Computed values

* La8Al2Sb2SeS3 [C2/m]: r2SCAN meta-GGA density of states within about 0.4 eV of the Fermi level 0.514 states/eV per atom
* Ga3Al2P4Sb [R3m]: SevenNet-0 (machine-learned potential) (remark: without LO-TO splitting) highest zone-center phonon 404 cm⁻¹
* Pb6Cd4Se4TeS5 [Pm], -4.5% uniaxial strain along [100], other dimensions held: HSE06 hybrid DFT theoretical band gap 0.69 eV
* RuIrO4 [Cmmm], +3% uniaxial strain along [010]: r2SCAN meta-GGA volume 10.8 Å³ per atom
* Ca2AlNbO6 [Fm-3m]: BEEF-vdW shear modulus (Hill average) 102.0 GPa, Young's modulus (Hill average) 255.0 GPa, elastic constant C11 300.6 GPa, elastic constant C12 105.0 GPa, elastic constant C44 104.8 GPa
* CuSn2O3 [P4mm], +0.75% uniaxial strain along [110]: r2SCAN+D3(BJ) density of states within about 0.4 eV of the Fermi level 0.246 states/eV per atom, energy relative to the unstrained cell 0.463 meV/atom, uniaxial stress, positive in tension 1.400 GPa
* ScMnGe [Pnma]: DFT (PBEsol) (remark: not the ground state) Poisson's ratio (Hill average) 0.280, longitudinal speed of sound in a polycrystal 5.366 km/s, transverse speed of sound in a polycrystal 2.968 km/s, elastic Debye temperature 392.4 K
* H4Hg2P2BrCl [Pmm2]: rev-vdW-DF2 formation energy -0.25 eV per atom
* Sr2GeO2Te2 [C2/m], at 1.5 GPa: HSE06 hybrid DFT volume 22.5 Å³ per atom
* NaLiCuF6 [P-31c]: DFT (PBEsol) formation energy -1.93 eV per atom
* Sr2CuF6 [Cmce], +1% uniaxial strain along [100]: r2SCAN meta-GGA lattice constant a 16.59 Å, lattice constant b 5.701 Å, lattice constant c 5.699 Å, density 4.345 g/cm³, mean distance to the nearest neighbour 2.153 Å, shortest distance from Cu to its first shell of neighbours 1.896 Å; vs observed: Sr2CuF6 (Cmce): a = 16.446, b = 5.708, c = 5.708 Å (diffraction, on the paper's own axes); unstrained Sr2CuF6 (P-4b2): density 4.29 g/cm³ (powder, direct density measurement)
* HfNiAgAl [F-43m]: SevenNet-0 (machine-learned potential) formation energy -0.21 eV per atom
* ZrVCu2Sn4 [P4mm]: PET-OMat-S (machine-learned potential) formation energy -0.08 eV per atom
* Y2Co5Sb2 [P4/mmm]: MS-PBEl (remark: doubtful: it includes the strain energy of another functional's geometry) formation energy -0.15 eV per atom
* Hf3TeS5 [P31m]: HSE12 theoretical band gap 1.72 eV
* PdAl [Cmcm], on the lattice of AuAl: r2SCAN meta-GGA mean distance to the nearest neighbour 2.608 Å, mean distance from the Pd site to its 11 nearest neighbours 2.843 Å
* Ga5InN6 [Pmm2]: r2SCAN meta-GGA transverse speed of sound in a polycrystal 3.973 km/s, elastic Debye temperature 574.1 K
* Fe6InSb [P4/mmm], +3.6% biaxial strain in the (001) plane: DFT-LDA density of states within about 0.2 eV of the Fermi level 0.966 states/eV per atom, spin polarisation near the Fermi level -69.96 %, largest spin moment on one atom 2.451 μB, magnetocrystalline anisotropy (positive for an easy axis) -0.119 meV/atom, magnetocrystalline anisotropy per volume (positive for an easy axis) -1.502 MJ/m³, orbital moment of the most magnetic element 0.057 μB
* KNp2Te6 [Immm], +2% biaxial strain in the (001) plane: HSE06 hybrid DFT (remark: doubtful: the k-points may have missed a band edge, or a crossing of bands) spin polarisation near the Fermi level 71.97 %, largest spin moment on one atom 3.593 μB
* Nb12WO33 [C2], +0.5% biaxial strain in the (100) plane: DFT (PBEsol) volume 13.8 Å³ per atom
* FeZn6 [Fm-3m], spins ferromagnetic: DFT-LDA density of states within about 0.4 eV of the Fermi level 0.376 states/eV per atom, largest spin moment on one atom 1.148 μB
* ZrRh2Ga [Fm-3m]: MACE-MPA-0 (machine-learned potential) volume 15.8 Å³ per atom
* Ta2NiSi2 [P4/mbm]: optB88-vdW volume 14.5 Å³ per atom
* Ge2Sn3ZnO6 [P4mm]: HSE06 hybrid DFT theoretical band gap 1.30 eV